DFT results

SevenNet-l3i5 (machine-learned potential) predicts that Zr3C2 (space group #167) has a shear modulus (VRH average) of 73.17 GPa, a Hill-averaged Young's modulus of 193.9 GPa, a C11 of 273.0 GPa, a C12 of 131.9 GPa, a C13 of 140.9 GPa and a C33 of 292.2 GPa.

MACE-MPA-0+D3(BJ) (machine-learned potential) gives a sheet of BiSb3Se3Te3 (space group Cm) (1 layer) a formation energy of -0.16 eV/atom.

GGA-PBEsol predicts that Sc3Hf2ZrFeTe2 (space group #38) (remark: doubtful) has a net spin moment of 0.02 μB per atom.

GGA-PBE gives an Al_{Zn} center (site 2 of 3) in MgCd2Zn3O6 (space group #156) (site fraction 1/9) a lattice constant a of 3.379 Å, a lattice parameter c of 16.60 Å, an average of the 4 shortest interatomic distances from the doping site of 1.827 Å and a ΔV_atom/V_atom of -0.993 %.

PBE+D3(BJ) gives a neutral S_{i} center in NbWS2Se2 (space group #187) (24-atom cell, chemical potentials of the pure elements) (remark: doubtful: the cells may differ in a second way, such as a distortion that only some of them made, so their differences needn't come from the stated change) an energy of formation of 1.27 eV.

HSE06@PBE predicts that a (11-20)-oriented ordered Al0.5Ga0.5P surface (space group #156) (3.9 Å thin film) has an electron affinity of 3.49 eV.

GGA-PBEsol gives Ti2CO (space group #166) a volume per atom of 9.8 Å^3/atom.

r²SCAN gives Cr substituting for V in TiVSi4 (space group P21/m) (1 in 4) an electronic density of states near the Fermi level (within about 0.4 eV) of 0.375 states/eV per atom, an electron spin polarization in an energy window around EF of 6.34 %, a total spin moment ms of the cell of 2.831 Bohr magnetons and a largest local spin magnetic moment μ_spin of 2.249 Bohr magnetons.

GGA-PBEsol predicts that the (100) surface of TiTaGeSi3 (space group C2) (8.4 Å film) has an E_surf of 2.05 J m⁻².

HSE predicts that a (100)-oriented ordered Ga0.4Al0.6Sb surface (space group #44) (8.7 Å thin film) has an IP of 5.16 eV.

LDA gives a (001) film of VO2 (about 7 Å thick, with Mn for the outermost V) a net spin moment of 0.60 μB per atom.

GGA-PBE predicts that AuCu3-type YIn3 has a lattice constant a of 4.653 Å, a calculated density of 7.145 g/cm³, an average distance from each atom to its closest neighbor of 3.290 Å and an average nearest-neighbor distance around In (CN = 12) of 3.290 Å. Experimentally, YIn3 (Pm-3m) has a = 4.593 Å.

GGA-PBE gives a (001)-oriented yttrium niobate surface (space group #13) (7.9 Å thin film) a theoretical direct band gap of 3.688 eV. When YNbO4 (C2/c) is measured, the optical gap is 4.4 eV (at an unstated temperature, from Tauc plots of transmittance, on a single crystal).

GGA-PBEsol gives a neutral V_{N} center (site 2 of 4) in α-silicon nitride (space group #159) (in the silicon-rich limit, using a cell of 28 atoms) an energy of formation of 3.55 eV.

MACE-MPA-0 (machine-learned potential) predicts that Ag10P2S8I3Cl (space group Cm) has a volume per atom of 24.7 Å^3/atom.

r²SCAN gives a neutral As_{In} center in In2Ga2P3As (space group #35) (32-site supercell) an average outward movement of the atoms coordinating the defect site of -0.008 Å and a greatest distance moved by any host atom of 0.106 Å.

PBEsol+D3(BJ) gives Cu3Al5 (space group #25) an electronic density of states near the Fermi level (within about 0.4 eV) of 0.321 states/eV per atom.

GGA-PBEsol gives a (11-20)-oriented SnSi2CGe2 surface (space group #156) (3.8 Å thin film) an electron affinity of 4.35 eV.

GGA-PBE predicts that a (010)-oriented MnFeCo2 surface (space group #44) (6.0 Å thin film) has a net spin moment of 2.33 μB per atom.

PBE+D3 gives a sheet of InTe (space group P63/mmc) (3 layers) an electron affinity of 4.22 eV.

HSE06@PBE predicts that a (11-20)-oriented CdZnSeTe surface (space group #160) (6.6 Å thin film) has an electron affinity of 3.74 eV.

HSE06@PBE gives cubic perovskite YAlO3 (space group Pm-3m) a theoretical energy band gap of 4.67 eV.

PET-MAD-S 1.6 (machine-learned potential) gives TaNbSe5 (space group P2/m) a volume per atom of 30.5 Å^3/atom.

PBE+D3 gives ordered GaAs0.2Sb0.8 (space group #160) a formation energy of -0.19 eV/atom.

r2SCAN+D3(BJ)-ATM+SOC gives a Sb_{Sn} center (site 2 of 2) in AuCuSn8 (space group #21) (12.5% Sb doping) an electronic density of states near the Fermi level (within about 0.4 eV) of 0.400 states/eV per atom.

r²SCAN gives the (001) surface of Na4SnS4 (space group P-421c) (13.9 Å film) an IP of 6.18 eV.

LDA predicts that a (001)-oriented fcc aluminum surface (4.0 Å thin film) (remark: doubtful: the k-mesh, or the interpolation on it, may be too coarse) has an electronic density of states near the Fermi level (within about 0.2 eV) of 0.427 states/eV per atom.

r²SCAN gives C substituting for O (6-fold site) in tetragonal YBa2Cu3O6 (space group P4/mmm) (16.7% C) an electronic density of states near the Fermi level (within about 0.4 eV) of 0.361 states/eV per atom.

GGA-PBEsol gives LaCuOSe (space group P4/nmm) a formation energy of -2.05 eV/atom.

PW91 predicts that a (111)-oriented cobalt surface (space group #225) (12.0 Å thin film) has a net spin moment of 1.63 μB per atom.

PBE+D3(BJ) predicts that NbW3S4Te4 (space group #6) has a formation energy of -0.53 eV/atom.

GGA-PBEsol gives a (11-20)-oriented wurtzite mercury sulfide surface (6.2 Å thin film) (remark: doubtful: the cells may differ in a second way, such as a distortion that only some of them made, so their differences needn't come from the stated change) an E_surf of 0.21 J m⁻².